DFT results

When BN in Fmm2 is calculated with DFT-LDA, the cell volume per atom is 8.8 Å³ per atom. In the lab, BN (F-43m) shows a volume of 5.91 Å³/atom (diffraction).
When P2Te3 in C2/m is calculated with PBEsol+D3(BJ), the cell volume per atom is 23.4 Å³ per atom.
When Nb3Sb2 in R-3m (at 4 GPa) is calculated with r2SCAN meta-GGA, the cell volume per atom is 20.8 Å³ per atom.
We ran GGA-PBEsol on TiMo8 in I4/mmm and found that its cell volume per atom is 15.3 Å³ per atom.
When PtAg2CuAl4 in P3m1 is calculated with r2SCAN meta-GGA, the cell volume per atom is 15.8 Å³ per atom.
When InB4P2As3 in Imm2 is calculated with OFR2, the cell volume per atom is 14.9 Å³ per atom.
When MnSe in R-3m is calculated with GGA-PBEsol, the cell volume per atom is 18.6 Å³ per atom. Measurements on MnSe (P63mc) find a volume of 24.70 Å³/atom (diffraction).
We ran GGA-PBEsol on ordered Zr0.5Ti0.5MnCo in P-4m2 and found that its cell volume per atom is 12.8 Å³ per atom.
We ran HSE06 hybrid DFT on BaRhIrSn2 in I-4m2 and found that its cell volume per atom is 23.9 Å³ per atom.
When SiNH6F in R3m (1 GPa) is calculated with rev-vdW-DF2, the cell volume per atom is 9.6 Å³ per atom.
When Ta4Co7Ag in R-3m (uniaxial strain ε = -3% along [1-100]) is calculated with GGA-PBEsol, the cell volume per atom is 12.7 Å³ per atom.
We ran GGA-PBEsol on Au2Ag2Ga in C2/c and found that its cell volume per atom is 16.6 Å³ per atom.
We ran r²SCAN+rVV10 on PdGeS2Se in C2/m ((010)-plane biaxial strain: +1.5%) and found that its cell volume per atom is 23.0 Å³ per atom.
When AlSiO3 in P-31m (uniaxial strain ε = +1% along [1-100]) is calculated with SevenNet-l3i5+D3(BJ) (machine-learned potential), the cell volume per atom is 11.1 Å³ per atom.
When AgPtAu6 in I4/mmm ((110)-plane biaxial strain: +1.5%) is calculated with EAM (force field), the cell volume per atom is 16.8 Å³ per atom.
When Ta2Mo5Co in Pmmm is calculated with r2SCAN meta-GGA, the cell volume per atom is 15.6 Å³ per atom.
When Ba4Ag8SnBiAs6 in I-42m is calculated with PET-OMat-S (machine-learned potential), the cell volume per atom is 25.1 Å³ per atom.
When BaAuP in I-4m2 is calculated with PET-OMat-S (machine-learned potential), the cell volume per atom is 26.5 Å³ per atom.
We ran r2SCAN meta-GGA on MnNi5 in P-62m ((0001)-plane biaxial strain: -2.25%) (remark: doubtful) and found that its cell volume per atom is 10.6 Å³ per atom.
We ran DFT-LDA on RuSb4 in C222_1 and found that its cell volume per atom is 24.5 Å³ per atom.
When ordered CuSr0.5Ca0.5MgSiN3 in C2 is calculated with MACE-MPA-0+D3(BJ) (machine-learned potential), the cell volume per atom is 12.0 Å³ per atom.
We ran PET-MAD-S 1.6 (machine-learned potential) on La2BiAs in P4/mmm (1.5 GPa) and found that its cell volume per atom is 31.9 Å³ per atom.
When HfNbS4 in P-3m1 (uniaxial strain ε = +2.4% along [1-100]) is calculated with rVV10, the cell volume per atom is 21.6 Å³ per atom.
We ran rVV10 on C8H4As2 in P21/c and found that its cell volume per atom is 14.7 Å³ per atom.